Calculated properties

formula  space group  case  theory  remark  result  measured
LaNiIn3 intermetallic  #119  -  LDA  -  volume 22.4 Å³ per atom  -
ZnRu2B2 (zinc ruthenium boride)  #127  -  r2SCAN+SOC  -  density of states within about 0.2 eV of the Fermi level 0.353 states/eV per atom  -
MgCd2Hg2Te5 (magnesium cadmium mercury telluride)  #119  -  vdW-DF3-opt2  -  calculated smallest direct gap 0.155 eV  -
Al2B3As3Sb2  #44  -  HSE06  -  formation energy 0.10 eV per atom  -
orthorhombic tridymite (SiO2)  #20  ε_biax = +2% in the (100) plane, all other strains zero  HSE06  -  calculated band gap 7.22 eV  unstrained SiO2 (hexagonal, P3121): band gap = 8.9 eV (direct)
RbLi2As  R-3m  -  PBEsol  -  lowest optical phonon at the zone centre (negative if imaginary) 44.21 cm⁻¹  -
vacancy-ordered double perovskite Cs2PtCl6  Fm-3m  at 1 GPa  HSE06@PBE  -  calculated smallest direct gap 3.252 eV  Cs2PtCl6 (Fm-3m) at ambient pressure: optical gap = 2.16 eV (powder)
Cs2S2O5  #1  -  LDA  -  calculated band gap 3.35 eV  -
Y5LiS8 (yttrium lithium sulfide)  #82  -  r2SCAN+SOC  -  mean electron effective mass 0.68 electron masses  -
Ba3Au2Zn2As4 (barium gold zinc arsenide)  #164  -  PBEsol  doubtful: differences from other cells or methods may come from unequal k-meshes, smearings or other settings  lowest optical phonon at the zone centre (negative if imaginary) 31.70 cm⁻¹  -
ZrGa2 intermetallic  #63  -  LDA  doubtful: it includes the strain energy of another functional's geometry  formation energy -0.49 eV per atom  -
Ru2Ni intermetallic  #139  -  PBEsol  -  lowest optical phonon at the zone centre (negative if imaginary) 178.6 cm⁻¹; resistivity from phonons at 300 K (in the basal plane) 9.667 μΩ cm; resistivity from phonons at 300 K (along c) 16.16 μΩ cm; electrons' mean free path at 300 K 5.141 nm  -